Formula  Space group  Functional  Remark  Result  measured
Ta$_{3}$W$_{5}$  Pmm2, orthorhombic  PET-OMAD-S (machine-learned potential)  -  G$_{VRH}$ 104.0 GPa; VRH Young's modulus 275.0 GPa; isotropic Poisson ratio (VRH) 0.322; longitudinal wave velocity of the polycrystalline aggregate 4.658 km s⁻¹; transverse sound velocity v$_{t}$ of the polycrystalline aggregate 2.387 km s⁻¹; Debye temperature Θ$_{D}$ from the average sound velocity 311.9 K  -
SrEuPt2Ge6  Amm2  PET-OMat-S (machine-learned potential)  -  G$_{VRH}$ 31.49 GPa; VRH Young's modulus 83.58 GPa; isotropic Poisson ratio (VRH) 0.327; longitudinal wave velocity of the polycrystalline aggregate 3.800 km s⁻¹; transverse sound velocity v$_{t}$ of the polycrystalline aggregate 1.926 km s⁻¹; Debye temperature Θ$_{D}$ from the average sound velocity 233.6 K  -
ordered In$_{0.4}$Ga$_{0.4}$Al$_{0.2}$P  Imm2, orthorhombic  PET-OMAD-S (machine-learned potential)  -  G$_{VRH}$ 36.10 GPa; VRH Young's modulus 93.00 GPa; isotropic Poisson ratio (VRH) 0.288; empirical Vickers hardness estimate 5.450 GPa; longitudinal wave velocity of the polycrystalline aggregate 5.420 km s⁻¹; transverse sound velocity v$_{t}$ of the polycrystalline aggregate 2.957 km s⁻¹  -
rock-salt RbCl  Fm-3m  PBEsol  -  G$_{VRH}$ 8.39 GPa; VRH Young's modulus 21.52 GPa; C11 38.82 GPa; C12 5.40 GPa; C44 5.08 GPa; isotropic Poisson ratio (VRH) 0.283  shear modulus = 7.64 GPa (rock salt, 300 K, Hill average of single-crystal elastic constants, ultrasonic pulse), Young's modulus = 19.73 GPa (NaCl structure, polycrystal, 298 K, Voigt-Reuss-Hill average of single-crystal constants, from single-crystal elastic constants), C11 = 36.45 GPa (rock salt, single crystal), C12 = 6.3 GPa (295 K), C44 = 4.68 GPa (cubic, single crystal, 300 K), Poisson's ratio = 0.298 (NaCl structure, polycrystal, 298 K, Voigt-Reuss-Hill average of single-crystal constants, from single-crystal elastic constants)
InAl2PAs2  Cm  PET-OMat-S (machine-learned potential)  -  G$_{VRH}$ 35.77 GPa; VRH Young's modulus 90.54 GPa; isotropic Poisson ratio (VRH) 0.266; empirical Vickers hardness estimate 5.402 GPa; longitudinal wave velocity of the polycrystalline aggregate 5.308 km s⁻¹; transverse sound velocity v$_{t}$ of the polycrystalline aggregate 2.999 km s⁻¹  -
Au$_{4}$CaInZn  I$\bar{4}$m2, tetragonal  SevenNet-l3i5 (machine-learned potential)  -  G$_{VRH}$ 11.62 GPa; VRH Young's modulus 33.34 GPa; C11 105.7 GPa; C12 80.65 GPa; C13 67.71 GPa; C33 125.7 GPa  -
Cu3MoAs2  P-4m2  PET-OMat-S (machine-learned potential)  -  G$_{VRH}$ 36.90 GPa; VRH Young's modulus 100.8 GPa; C11 153.4 GPa; C12 91.74 GPa; C13 108.0 GPa; C33 236.6 GPa  -
HgPb$_{4}$S$_{3}$Se$_{2}$  I4mm, tetragonal  PET-OMat-S (machine-learned potential)  -  G$_{VRH}$ 19.68 GPa; VRH Young's modulus 50.00 GPa; C11 80.56 GPa; C12 45.97 GPa; C13 18.09 GPa; C33 38.43 GPa  -
CaRh$_{2}$Y  P4/mmm, tetragonal  PBEsol  -  G$_{VRH}$ 37.36 GPa; VRH Young's modulus 98.71 GPa; C11 146.1 GPa; C12 72.26 GPa; C13 65.02 GPa; C33 133.0 GPa  -
ordered MgIn$_{1.5}$Ga$_{0.5}$O$_{4}$  R$\bar{3}$m, rhombohedral  PET-OMAD-S (machine-learned potential)  -  G$_{VRH}$ 57.07 GPa; VRH Young's modulus 151.2 GPa; C11 228.7 GPa; C12 104.8 GPa; C13 99.34 GPa; C33 232.9 GPa  -
AlMg$_{6}$Si  P4/mmm, tetragonal  PBEsol  -  G$_{VRH}$ 26.67 GPa; VRH Young's modulus 67.84 GPa; C11 79.44 GPa; C12 37.56 GPa; C13 29.59 GPa; C33 93.26 GPa  -
Mo3Rh2Cu3  Amm2  PET-MAD-S 1.6 (machine-learned potential)  doubtful: it relaxed to a cell whose proportions differ from the given one's by over 8%  G$_{VRH}$ 30.33 GPa; VRH Young's modulus 86.33 GPa; isotropic Poisson ratio (VRH) 0.423; longitudinal wave velocity of the polycrystalline aggregate 4.702 km s⁻¹; transverse sound velocity v$_{t}$ of the polycrystalline aggregate 1.718 km s⁻¹; Debye temperature Θ$_{D}$ from the average sound velocity 242.0 K  -
Li$_{3}$S$_{3}$SbSe  Cm, monoclinic  PET-OMat-S+D3(BJ) (machine-learned potential)  -  G$_{VRH}$ 13.79 GPa; VRH Young's modulus 36.38 GPa; highest zone-center phonon frequency of the computed cell 416.1 cm-1; mixing energy relative to Li$_{3}$SbS$_{4}$ and Li$_{3}$SbSe$_{4}$ in the I$\bar{4}$2m structure 0.790 meV per atom; isotropic Poisson ratio (VRH) 0.319; longitudinal wave velocity of the polycrystalline aggregate 4.119 km s⁻¹  -
Al$_{2}$Ga$_{3}$In$_{2}$Sb$_{7}$  R3m, rhombohedral  PET-MAD-S 1.6 (machine-learned potential)  -  G$_{VRH}$ 24.76 GPa; VRH Young's modulus 63.14 GPa; C11 84.08 GPa; C12 29.46 GPa; C13 25.18 GPa; C33 93.52 GPa  -
Al$_{3}$GaN$_{3}$P  Pm, monoclinic  PET-OMAD-S (machine-learned potential)  -  G$_{VRH}$ 75.52 GPa; VRH Young's modulus 193.9 GPa; isotropic Poisson ratio (VRH) 0.284; empirical Vickers hardness estimate 11.40 GPa; longitudinal wave velocity of the polycrystalline aggregate 8.227 km s⁻¹; transverse sound velocity v$_{t}$ of the polycrystalline aggregate 4.521 km s⁻¹  -
HfS$_{3}$Se$_{3}$Sn$_{2}$  P3m1, trigonal  PET-OMAD-S+D3(BJ) (machine-learned potential)  -  G$_{VRH}$ 27.12 GPa; VRH Young's modulus 67.65 GPa; C11 126.4 GPa; C12 34.94 GPa; C13 19.72 GPa; C33 48.51 GPa  -